First-principles data

In experiments on WPbO4 (I41/a), the band gap is 4.7 eV (thermoluminescence and photocurrent). GGA-PBEsol predicts that stolzite (WPbO$_4$) (initial structure: I41/a) has a theoretical smallest direct gap of 3.282 eV.

HSE06+D3(BJ) gives YBr$_2$Cl [P1] (in the unit cell of ScBr$_2$Cl) a theoretical smallest direct gap of 4.818 eV.

DD-RSH-CAM gives ZnYPS [R$\bar{3}$m] a theoretical smallest direct gap of 2.253 eV.

HISS gives Al$_6$P$_2$As$_3$Sb [Pmm2] a theoretical smallest direct gap of 1.526 eV.

Experiment gives unstrained SiC (3C, F-43m) a smallest direct gap of 6.0 eV (298 K). optB88-vdW predicts that 15R-SiC [R3m] ((11$\bar{2}$0)-plane biaxial strain: +0.8%) has a theoretical smallest direct gap of 3.364 eV.

HISS gives TiRuCoGa [F-43m] (at 8 GPa) (remark: doubtful) a theoretical smallest direct gap of 0.757 eV.

GGA-PBEsol predicts that Bi4S3OCl4 [P3m1] has a theoretical smallest direct gap of 1.810 eV.

MN15 gives Al$_2$InNP$_2$ [Imm2] a theoretical smallest direct gap of 3.168 eV.

B1WC predicts that Cd$_3$Mg$_2$Se$_3$Te$_2$ [R3m] (-3.6% uniaxial deformation along [0001]) has a theoretical smallest direct gap of 1.310 eV.

HSE12 gives SrMg$_2$O$_3$ [P$\bar{3}$m1] a theoretical smallest direct gap of 5.621 eV.

In experiments on unstrained SiO2 (P42/mnm), the optical gap is 8.75 eV (single crystal, 290 K, optical absorption threshold). HSE06 hybrid DFT gives SiO$_2$ [P2$_1$/c] ((100) biaxial strain, ε$_∥$ = +1.5%, ε$_⊥$ = 0) a theoretical smallest direct gap of 7.426 eV.

HSE06 hybrid DFT predicts that Ga$_4$ZnP$_4$S [R3m] ((11$\bar{2}$0)-plane biaxial strain: +1.5%) has a theoretical smallest direct gap of 2.330 eV.

Experiment gives Si (Fd-3m) a smallest direct gap of 3.4 eV (300 K). HSE06 hybrid DFT predicts that Si [P2$_1$/m] has a theoretical smallest direct gap of 0.809 eV.

GW (G0W0 from PBE) gives CsHO [Cmc2$_1$] ((001)-plane biaxial strain: -3%) a theoretical smallest direct gap of 6.093 eV.

HSE12 gives Na3Ta2BiO9 [P-3m1] a theoretical smallest direct gap of 4.407 eV.

HSE06 hybrid DFT predicts that ZrSnSe$_4$ [I$\bar{4}$] has a theoretical smallest direct gap of 1.929 eV.